First-principles data

Crystal; Space group; System; observed; Functional; Remark; Result
cubic SrZrO3(100) surface; -; -; -; r2SCAN+rVV10; "about 1.3 eV more on a face of like energy; the crystal distorts in a learned potential"; "semilocal electron affinity 1.00 eV; semilocal ionisation energy 4.91 eV"
rutile SnO2; -; -; formation enthalpy -581 kJ/mol (cassiterite, 298 K); r2SCAN meta-GGA; -; formation energy -1.86 eV per atom
Li18Ta17ReO36; Cm; -; -; r2SCAN meta-GGA; -; volume 9.5 Å³ per atom
HgBiP; P3m1; -; -; r2SCAN+rVV10; -; volume 25.7 Å³ per atom
Ca2MoN3; C2/c; -; -; r2SCAN meta-GGA; -; calculated band gap 0.00 eV
Ba2GdCu2CoO7; Pmmm; -; -; r2SCAN+U; -; "shear modulus 62 GPa; Young's modulus 159 GPa"
TiCrC2(11-20) surface; R-3m; -; -; r2SCAN meta-GGA; -; adsorption energy of whole H2 in r2SCAN -0.41 eV
BaRu2Sb2; I4/mmm; -; -; r2SCAN meta-GGA; -; "density 7.86 g/cm³; energy above competing phases 50 meV/atom; cohesive energy 4.47 eV/atom; states at Fermi level 0.32 per eV per atom"
FeCoGe4; I422; -; -; r2SCAN meta-GGA; -; mean energy of a set of vacancies 0.60 eV
Li5Cu2Ni3O10; P-1; Vac_O⁰, O-rich limit; -; r2SCAN meta-GGA; -; formation energy 1.58 eV
Gd3YO6(21-34) surface; R-3; -; -; band alignment (HSE06, as a correction to r2SCAN); about 0.3 eV less on a face of like energy; "barrier for holes from InP by HSE06 0.26 eV; limiting barrier from InP by HSE06 at the most stable face 0.26 eV"
ordered Mg0.25Cd0.25Zn0.5Te(110) surface; I-42m; -; -; r2SCAN+rVV10; -; surface energy 0.42 J/m²
Mg15In8SnP8N32; P1; -; -; r2SCANh; -; calculated band gap 1.73 eV
Sc3Bi2Se(10-10) surface; P63/mmc; -; -; r2SCAN meta-GGA; on (10−10), with the saddle 0.71 eV below the gas; barrier to splitting gaseous NH3 in r2SCAN 0.00 eV
AlF3; Pm-3m; -; AlF3 (R-3c): bulk modulus 53.06 GPa (powder, 295 K, diamond-anvil X-ray diffraction); r2SCAN meta-GGA; -; bulk modulus 136 GPa
SrAl2Si2(11-20) surface; P-3m1; -; -; r2SCAN meta-GGA; -; surface energy 0.84 J/m²
Mn3Co4Si(114) surface; I4/mmm; -; -; r2SCAN meta-GGA; -; work function 4.50 eV
In4Se3S2; P21/m; -; -; HSEsol; -; volume 26.2 Å³ per atom
W8Cr; R-3; -; -; r2SCAN meta-GGA; -; magnetic moment 0.00 μB per atom
ordered Ga0.875Al0.125MoO4; Fmm2; -; -; r2SCAN+U; -; formation energy -2.10 eV per atom
ordered Ag2AlBTe0.125S3.875; P1; -; -; B3LYP; -; magnetic moment 0.00 μB per atom
Ti3SnC; P4/mbm; non-spin-polarized; -; r2SCAN meta-GGA; -; volume 15.1 Å³ per atom
ordered HgSn0.5Si0.5P2; I-4; C_i; -; r2SCAN meta-GGA; may include the filling of a band, with the framework broken; binding energy of one added C atom -3.42 eV
wurtzite InP; P63mc; interstitial Se; -; the study of a defect (r2SCAN+rVV10, against HSE06's band edges); -; "defect's formation energy in mid-gap, under the growth that favours it 2.46 eV; interstitial's formation energy in mid-gap, from its element 1.81 eV"